First-principles data

Task: estimate the PBE0@PBE result for Ge2BiSb3Te8 (Pm) (remark: doubtful: the step to a band edge, which was taken from another method's bands, may not hold here).
Answer: calculated bandgap energy 0.99 eV

Q: What does DFT (PBE) give for orthorhombic K$_{2}$CoTiO$_{4}$ (Pmm2)?
A: The calculated bandgap energy is 0.00 eV.

Task: estimate the r2SCAN meta-GGA result for orthorhombic PbSnPF (Amm2) (at 4 GPa).
Answer: calculated bandgap energy 0.00 eV

Task: estimate the HSE06@PBE result for tetragonal CdSnO$_{2}$ (P4mm).
Answer: calculated bandgap energy 1.31 eV

Task: estimate the PBE0@PBE result for orthorhombic CsTlP$_{2}$S$_{6}$ (Imm2) (-2.4% biaxial strain in the (100) plane).
Answer: calculated bandgap energy 3.47 eV

Task: estimate the PBE0@PBE result for GaN (-2% biaxial strain in the (0001) plane).
Answer: calculated bandgap energy 3.98 eV
In the lab, unstrained GaN (2H, P63mc) shows a band gap of 3.4 eV.

Task: estimate the PBE+D3(BJ) result for MgCdZn2O4 (C2) (Amm2 order).
Answer: calculated bandgap energy 0.76 eV

Task: estimate the r2SCAN meta-GGA result for rhombohedral Cu$_{2}$TaNbO$_{6}$ (R3).
Answer: calculated bandgap energy 0.62 eV

Q: What does DFT (PBEsol) give for triclinic Mg$_{4}$SnGeSi$_{2}$N$_{8}$ (P1) (-2% uniaxial strain along [001])?
A: The calculated bandgap energy is 2.73 eV.

Q: What does HSE06@PBE give for trigonal Cd$_{4}$S$_{3}$Se (P3m1)?
A: The calculated bandgap energy is 1.68 eV.

Q: What does DFT (PBE) give for tetragonal InAlSb$_{2}$ (P$\bar{4}$m2) (+3% shear strain between [001] and [110])?
A: The calculated bandgap energy is 0.62 eV.

Task: estimate the GLLB-SC result for defect chalcopyrite ZnGa$_{2}$Se$_{4}$ (+3% biaxial strain in the (001) plane).
Answer: calculated bandgap energy 2.21 eV
Experiment gives unstrained ZnGa2Se4 (I-4) a band gap of 2.47 eV (powder, 295 K, diffuse reflectance).

Q: What does DFT (PBE) give for rhombohedral Li$_{3}$CuNi$_{3}$O$_{8}$ (R$\bar{3}$m)?
A: The calculated bandgap energy is 0.00 eV.

Task: estimate the DFT (PBEsol) result for rhombohedral SnSSe (R3m) (+1.6% uniaxial strain along [1-100]).
Answer: calculated bandgap energy 0.42 eV
As measured, SnSSe (alloy, P-3m1) has a band gap of 1.59 eV (nanostructure, diffuse reflectance).

Task: estimate the r2SCAN meta-GGA result for trigonal YGe$_{2}$SbTe$_{5}$ (P3m1) (P3m1 order with 10% unlike pairs).
Answer: calculated bandgap energy 0.00 eV

Q: What does HSE06@PBE give for monoclinic WMoO$_{6}$ (P2$_{1}$) (+2.25% uniaxial strain along [100], other dimensions held)?
A: The calculated bandgap energy is 3.02 eV.

Q: What does r2SCAN meta-GGA give for rutile HfO2 (P42/mnm)?
A: The calculated bandgap energy is 4.53 eV.
Experiment gives HfO2 (amorphous) a band gap of 5.7 eV (electron energy loss spectroscopy).

Q: What does DFT (PBE) give for In2GaAlN4 (P3m1) (-1% biaxial strain in the (0001) plane)?
A: The calculated bandgap energy is 0.46 eV.

Task: estimate the HSEsol result for tetragonal Sn$_{2}$ZrTiO$_{6}$ (P4mm) (remark: doubtful: the step to a band edge, which was taken from another method's bands, may not hold here).
Answer: calculated bandgap energy 2.76 eV

Q: What does HSE06 hybrid DFT give for orthorhombic SiGe (Pmma) (-2.4% uniaxial strain along [001], other dimensions held)?
A: The calculated bandgap energy is 0.85 eV.
Experimentally, Si0.5Ge0.5 (alloy, amorphous) has an optical gap of 1.43 eV (film, hydrogenated a-Si,Ge:H, about 50 at.% Ge, magnetron sputtered, Tauc plot).

Task: estimate the LAK result for orthorhombic Ba$_{2}$SrTi$_{3}$O$_{9}$ (Cmmm) (+2.4% uniaxial strain along [100], other dimensions held).
Answer: calculated bandgap energy 2.25 eV

Q: What does DFT (PBE) give for cubic NaLaZr$_{2}$O$_{6}$ (Fm$\bar{3}$m)?
A: The calculated bandgap energy is 2.70 eV.

Task: estimate the AM05 result for tetragonal Ba$_{2}$PTaO$_{6}$ (P4/mmm).
Answer: calculated bandgap energy 0.00 eV

Q: What does PBE0 give for monoclinic Hf$_{4}$SSe$_{6}$Te (Pm) (+1.2% biaxial strain in the (001) plane) (remark: doubtful: the run may have ended in a false, metastable or unconverged electronic or spin state)?
A: The calculated bandgap energy is 0.00 eV.

Task: estimate the r2SCAN meta-GGA result for PbFe2HfO6 (R32) (remark: not the ground state; doubtful: so small a gap may close between the k-points).
Answer: calculated bandgap energy 0.08 eV

Q: What does r2SCAN meta-GGA give for CaCdPt5Zn5 (P3m1)?
A: The calculated bandgap energy is 0.00 eV.

Task: estimate the HSE06 hybrid DFT result for ScAlO3 (R32).
Answer: calculated bandgap energy 6.25 eV

Q: What does DFT (PBE) give for stannite Cu2HgSnSe4 (I-42m) (+3% shear strain between [100] and [001])?
A: The calculated bandgap energy is 0.00 eV.
When unstrained Cu2HgSnSe4 (tetragonal, I-42m) is measured, the band gap is 0.17 eV.

Q: What does MS2 give for a two-dimensional crystal of GeSe (+0.75% biaxial strain in its plane)?
A: The calculated bandgap energy is 1.06 eV.

Task: estimate the vdW-DF result for cubic Li$_{6}$AsPO$_{8}$ (P23).
Answer: calculated bandgap energy 4.07 eV

Q: What does HSE06@PBE give for rhombohedral GaAlPAs (R3m)?
A: The calculated bandgap energy is 2.01 eV.

Q: What does PBE0 give for altaite (PbTe) (-1.2% uniaxial strain along [001])?
A: The calculated bandgap energy is 1.67 eV.
In the lab, unstrained PbTe (rock salt, Fm-3m) shows a band gap of 0.32 eV (300 K).